Calculated properties

With DFT-r2SCAN, we obtain for orthorhombic vanadium iridium boride V2IrB2 [Pnnm] a rigidity modulus of 155 GPa and a modulus of elasticity in tension of 397 GPa.
Calculations on orthorhombic palladium selenide Pd3Se [Cmcm] with r2SCAN+rVV10 yield a rigidity modulus of 32 GPa and a modulus of elasticity in tension of 89 GPa.
Calculations on monoclinic Ag2ZnSnTeSe3 [Cm] with r2SCAN+rVV10 yield a rigidity modulus of 14 GPa and a modulus of elasticity in tension of 39 GPa.
With DFT-r2SCAN, we obtain for tetragonal intermetallic La2PdGa7 [P4mm] a rigidity modulus of 37 GPa and a modulus of elasticity in tension of 96 GPa.
With DFT-r2SCAN, we obtain for Ca3Pd6Sb5 [Pmmn] a rigidity modulus of 28 GPa and a modulus of elasticity in tension of 76 GPa.
With r2SCAN+rVV10, we obtain for monoclinic Hg3TeS2 [Cc] a rigidity modulus of 13 GPa and a modulus of elasticity in tension of 36 GPa.
With DFT-r2SCAN, we obtain for Ti4ZnAl11 [P4mm] a rigidity modulus of 91 GPa and a modulus of elasticity in tension of 217 GPa.
With DFT-r2SCAN, we obtain for hexagonal zinc titanium nitride ZnTi4N3 [P63/mmc] a rigidity modulus of 125 GPa and a modulus of elasticity in tension of 310 GPa.
Calculations on Chevrel-phase Mo3Se4 with DFT-r2SCAN yield a rigidity modulus of 21 GPa and a modulus of elasticity in tension of 51 GPa.
Calculations on Li3Ti2V3O10 [C2/m] with r2SCAN+U yield a rigidity modulus of 59 GPa and a modulus of elasticity in tension of 149 GPa.
Calculations on BaCu2Se2 [Pnma] with r2SCAN+rVV10 yield a rigidity modulus of 33 GPa and a modulus of elasticity in tension of 85 GPa.
With DFT-r2SCAN, we obtain for hexagonal tantalum aluminum boride Ta3AlB8 [P6/mmm] a rigidity modulus of 165 GPa and a modulus of elasticity in tension of 411 GPa.
With DFT-r2SCAN, we obtain for orthorhombic lead neodymium telluride PbNd4Te3 [Cmmm] a rigidity modulus of 32 GPa and a modulus of elasticity in tension of 80 GPa.
Calculations on cubic scandium copper antimonide Sc3Cu3Sb4 [I-43d] with DFT-r2SCAN yield a rigidity modulus of 47 GPa and a modulus of elasticity in tension of 120 GPa.
With DFT-r2SCAN, we obtain for chalcopyrite magnesium germanium arsenide a rigidity modulus of 29 GPa and a modulus of elasticity in tension of 76 GPa.
Calculations on trigonal platinum dibismuthide (PtBi2) [P31m] with DFT-r2SCAN yield a rigidity modulus of 16 GPa and a modulus of elasticity in tension of 43 GPa.
Calculations on Y2Rh2In [Immm] with DFT-r2SCAN yield a rigidity modulus of 34 GPa and a modulus of elasticity in tension of 92 GPa.
With DFT-r2SCAN, we obtain for orthorhombic cerium palladium antimonide Ce2Pd9Sb3 [Cmcm] a rigidity modulus of 34 GPa and a modulus of elasticity in tension of 93 GPa.
Calculations on monoclinic mercury zinc telluride Hg2ZnTe3 [Cc] with r2SCAN+rVV10 yield a rigidity modulus of 17 GPa and a modulus of elasticity in tension of 44 GPa.
With DFT-r2SCAN, we obtain for orthorhombic intermetallic HfMoTc [Imma] a rigidity modulus of 54 GPa and a modulus of elasticity in tension of 149 GPa.
With r2SCAN+rVV10, we obtain for Hf2NbTe2 [I4/mmm] a rigidity modulus of 38 GPa and a modulus of elasticity in tension of 95 GPa.
Calculations on ZrCu2P2 [P-3m1] with DFT-PBEsol yield a rigidity modulus of 62 GPa and a modulus of elasticity in tension of 163 GPa.
Calculations on cubic actinium manganese oxide AcMnO3 [Pm-3m] with r2SCAN+rVV10 yield a rigidity modulus of 101 GPa and a modulus of elasticity in tension of 257 GPa.
With DFT-r2SCAN, we obtain for tetragonal calcium disilicide a rigidity modulus of 44 GPa and a modulus of elasticity in tension of 108 GPa.
Calculations on cubic thallium vanadium selenide Tl3VSe4 [I-43m] with DFT-r2SCAN yield a rigidity modulus of 8 GPa and a modulus of elasticity in tension of 21 GPa.
Calculations on trigonal hafnium molybdate (HfMo2O8) [P-31c] with r2SCAN+U yield a rigidity modulus of 19 GPa and a modulus of elasticity in tension of 44 GPa.
Calculations on tetragonal intermetallic ZrNb2Al4 [I4/mmm] with DFT-r2SCAN yield a rigidity modulus of 94 GPa and a modulus of elasticity in tension of 230 GPa.
With r2SCAN+rVV10, we obtain for Ba2CaP2 [Ibam] a rigidity modulus of 16 GPa and a modulus of elasticity in tension of 42 GPa.
Calculations on cubic perovskite CsCaF3 [Pm-3m] with DFT-r2SCAN yield a rigidity modulus of 31 GPa and a modulus of elasticity in tension of 77 GPa. In the lab, CsCaF3 (Pm-3m) shows a shear modulus of 30.6 GPa (Voigt average of measured elastic constants).
Calculations on Ba4In6O13 [Iba2] with DFT-r2SCAN yield a rigidity modulus of 50 GPa and a modulus of elasticity in tension of 132 GPa.
With DFT-r2SCAN, we obtain for orthorhombic gadolinium cobalt nickel boride GdCo2Ni2B [Cmm2] a rigidity modulus of 69 GPa and a modulus of elasticity in tension of 182 GPa.
Calculations on hexagonal vanadium chromium boride VCrB4 [P6/mmm] with DFT-r2SCAN yield a rigidity modulus of 215 GPa and a modulus of elasticity in tension of 503 GPa.